{"formula": "actinium dihydride", "sg": "Fm-3m, no. 225", "xc": "r2SCAN meta-GGA", "length of lattice vector a [Å]": 5.916, "observed": "a = 5.67 Å (CaF2 type, composition AcH2+x, x not established, X-ray diffraction)"}
{"formula": "CaIrO3-type sodium magnesium fluoride", "xc": "DFT (PBEsol)", "heat of formation [eV atom⁻¹]": -3.23, "observed": "NaMgF3 (Pnma): formation enthalpy = -1702 kJ/mol, or -3.527 eV/atom (powder, 298 K, precipitation calorimetry)"}
{"formula": "Ti2HfCN2", "sg": "P-3m1", "case": "neutral Hf vacancy, 24-atom cell, from the pure elements", "xc": "PET-OMat-S (machine-learned potential)", "formation energy E_f [eV]": 3.49}
{"formula": "Al3PAsSb", "sg": "Cm", "case": "(010) surface, 8.2 Å film", "xc": "HSE06@PBE", "ionization potential (IP) [eV]": 5.70}